Compound	Symmetry	Functional	Remark	Enthalpy of formation [eV per atom]	lab value
Cs<sub>2</sub>CdGe<sub>3</sub>S<sub>8</sub>	P2<sub>1</sub>2<sub>1</sub>2<sub>1</sub>	r2SCAN+rVV10	-	-0.8	-
tetragonal tungsten silicide	-	r2SCAN0	-	-0.4	formation enthalpy -22.2 kcal/mol (298 K)
antifluorite potassium monoxide	-	vdW-DF-cx	-	-1.1	formation enthalpy -86.4 kcal/mol, or -1.25 eV/atom (anti-fluorite, 298 K)
Fe2P-type Pt<sub>2</sub>Ge	-	BEEF-vdW, with its ensemble's spread	-	-0.3	-
Ca<sub>3</sub>Cr<sub>2</sub>Si<sub>3</sub>O<sub>12</sub>	Ia-3d	PBE+D3	-	-2.8	formation enthalpy -6034.6 kJ/mol (uvarovite, 298 K)
Ba<sub>2</sub>ZnSi<sub>2</sub>O<sub>7</sub>	C2/c	PBE+D3	-	-2.8	-
AlOCl (aluminum oxide chloride)	Pmmn	PBE0	-	-2.5	formation enthalpy -794.8 kJ/mol (powder, 298 K, solution calorimetry)
CsCl-type TiOs	-	RPBE	-	-0.7	-
Au<sub>2</sub>HfAl	Fm-3m	AM05	-	-0.5	-
skutterudite CeFe4P12	-	DFT-PBE	-	-0.7	-
SrGa<sub>2</sub>S<sub>4</sub> (strontium gallium sulfide)	Fddd	r2SCAN+D4	-	-1.4	-
TmAu<sub>2</sub>	I4/mmm	vdW-DF-cx	-	-0.9	-
B6O	R-3m	DFT-PBE	-	-0.7	-
Bi2Fe4O9	Pbam	r2SCAN+D3	D3 may have made this false	-1.6	-
Pt<sub>2</sub>Al<sub>3</sub>	P-3m1	revPBE	-	-1.0	formation enthalpy -0.9846 eV/atom (quoted from the de Boer and Pretorius compilations)
Ti4Ni2O	Fd-3m	HSEsol	-	-1.2	-